DFT results

crystal & symmetry & case & measured & method & result \\
\hline
rhombohedral Co4GeSi3 & R3, no. 146 & - & - & PBE & lattice constant a 6.336 Å; c 7.819 Å \\
tetragonal Zr2CN & P4/mmm, no. 123 & - & - & MACE-MPA-0 (machine-learned potential) & Hill shear modulus 179.7 GPa; VRH Young's modulus 437.0 GPa; alloy formation enthalpy from the Fm-3m parent compounds ZrN and ZrC -62.77 meV atom⁻¹ \\
luzonite AlGa3As4 & - & - & - & PBE & Hill shear modulus 40.39 GPa; VRH Young's modulus 99.81 GPa; alloy formation enthalpy from the F-43m parent compounds AlAs and GaAs 2.665 meV atom⁻¹; Voigt-Reuss-Hill Poisson ratio ν_VRH 0.236; empirically predicted hardness HV 6.099 GPa; isotropic aggregate VP 4.987 km s⁻¹ \\
InP & - & - & bulk modulus 71 GPa (from measured elastic constants) & PET-OMat-S (machine-learned potential) & bulk modulus 58 GPa \\
Si2CGe & P3m1 & neutral Ge vacancy, 36-atom cell & - & PBEsol & near-Fermi-level density of states (DOS, window half-width ≈ 0.4 eV) 0.181 states/eV per atom \\
orthorhombic YScInN3 & Imm2, no. 44 & Si_In, -1% (100) epitaxial strain, dopant fraction 1/5 & - & PBE & lattice constant a 3.311 Å; b lattice parameter 3.355 Å; c 14.03 Å; ⟨d⟩ from the doped site to its 6 NNs 2.107 Å; volumetric strain based on volume per atom -0.251 % \\
orthorhombic Nb2C & Pnma, no. 62 & (1 0 0)-oriented surface, film 10.9 angstroms in thickness & - & optB88-vdW & workfunction 3.49 eV \\
MoGeSi & I4mm & W substituting for Mo, 11.1% W & - & PBE & lattice constant a 3.278 Å; c 8.084 Å; ⟨d⟩ from the doped site to its 10 NNs 2.680 Å; volumetric strain based on volume per atom 0.065 % \\